First-principles data

Compound; Symmetry; Case; Functional; Remark; ω_max(Γ) [cm-1]; expt.
cubic TiO2; Fd-3m; -; r2SCAN; without LO-TO splitting; 650; TiO2 (rutile, P42/mnm): highest zone-centre phonon = 826 cm⁻¹ (Raman)
monoclinic In3BP3As; Cm; -; r2SCAN; without LO-TO splitting; 677; -
HfTiNbGa; P4mm; -; MACE-MPA-0 (machine-learned potential); without LO-TO splitting; 216; -
ZrTe; P4/nmm; -1.2% biaxial strain in the (001) plane; LDA; without LO-TO splitting; 194; -
hexagonal perovskite Ba5Ta4O15; -; +3% (0001) biaxial strain, out-of-plane dimension fixed; r2SCAN; without LO-TO splitting; 832; -
CaAgAl4Ge2; R-3m; -; PBEsol; without LO-TO splitting; 300; -
trigonal Mg2Hg4Se5Te; P3m1; -; PET-OMAD-S (machine-learned potential); without LO-TO splitting; 274; -
rhombohedral Mg2LaNbO6; R3; -; r2SCAN; without LO-TO splitting; 708; -
orthorhombic Pb2MgSSe2; Imm2; -; PBEsol; without LO-TO splitting; 218; -
MgHgSi2As3P; P1; -; PET-OMAD-S+D3(BJ) (machine-learned potential); without LO-TO splitting; 469; -
tetragonal MgCd2Zn2Se5; I-4m2; in the unit cell of MgHg2Zn2Se5; PBEsol; without LO-TO splitting; 312; -
HfFeGa5; P4/mmm; -; PET-OMAD-S (machine-learned potential); without LO-TO splitting; 292; -